Simulation summary

* spinel ZnCr2S4 (space group Fd-3m): vdW-DF3-opt2 (remark: without LO-TO splitting) highest phonon wavenumber at q = 0 (without LO–TO splitting) 383 cm⁻¹
* rock-salt NbC (space group Fm-3m): DFT (PBEsol) (remark: without LO-TO splitting) highest phonon wavenumber at q = 0 (without LO–TO splitting) 541 cm⁻¹ [lab value: zone-centre TO phonon = 17 THz (zone-centre optical mode, TO and LO not distinguished)]
* cadmium silicon phosphide chalcopyrite: PET-MAD, harmonic, on a structure that the potential relaxed and DFT didn't (remark: without LO-TO splitting) highest phonon wavenumber at q = 0 (without LO–TO splitting) 472 cm⁻¹
* rocksalt rubidium bromide (space group Fm3̄m, cubic): vdW-DF3-opt2 (remark: without LO-TO splitting) highest phonon wavenumber at q = 0 (without LO–TO splitting) 94 cm⁻¹ [lab value: RbBr (Fm-3m): highest zone-centre phonon = 88 cm⁻¹ (film, far-infrared transmission)]
* marshite (copper iodide): HSE06 hybrid DFT (remark: without LO-TO splitting) highest phonon wavenumber at q = 0 (without LO–TO splitting) 122 cm⁻¹ [lab value: highest zone-centre phonon = 133.3 cm⁻¹ (zinc blende (gamma), single crystal, 10 K, first-order Raman scattering)]
* zincblende gallium(III) phosphide: PET-OMat, harmonic, on a structure that the potential relaxed and DFT didn't (remark: without LO-TO splitting) highest phonon wavenumber at q = 0 (without LO–TO splitting) 346 cm⁻¹ [lab value: highest zone-centre phonon = 367.3 cm⁻¹ (zinc blende, 300 K, Raman scattering)]